Calculated properties

Calculations on orthorhombic HfTi₂VO₈ (Imm2, #44) with WC yield a magnetic moment of 0.1 μB/atom.
Experimentally, unstrained LiNi0.5Mn1.5O4 (cation-ordered cubic spinel, P4332) has a saturation moment per atom of 0.4571 μB (powder, 2 K, VSM magnetization isotherm). With DFT (PBE), we obtain for rhombohedral Li₂NiMn₃O₈ (R3̄m, #166) ((0001) biaxial strain, ε = -0.5%) (remark: not the ground state) a magnetic moment of 0.8 μB/atom.
With DFT (PBE), we obtain for trigonal MnZnO₂ (P3m1, #156) ((0001) biaxial strain, ε = +3%) a magnetic moment of 1.2 μB/atom.
With DFT (PBE), we obtain for hexagonal Ba₂La₃Ni₃Si₄ (P6̄2m, #189) a magnetic moment of 0.0 μB/atom.
Calculations on Hf2Nb2VN5 (I4/mmm) with DFT (PBEsol) yield a magnetic moment of 0.1 μB/atom.
With vdW-DF-cx, we obtain for orthorhombic La₂NiO₄ (Fmmm, #69) a magnetic moment of 0.0 μB/atom.
With DFT (PBEsol), we obtain for monoclinic HfMoTi₂O₈ (C2/m, #12) a magnetic moment of 0.2 μB/atom.
With DFT (PBEsol), we obtain for hexagonal VMnFe₄ (P6̄m2, #187) ((0001) biaxial strain, ε = +1.5%) (remark: doubtful) a magnetic moment of 1.1 μB/atom.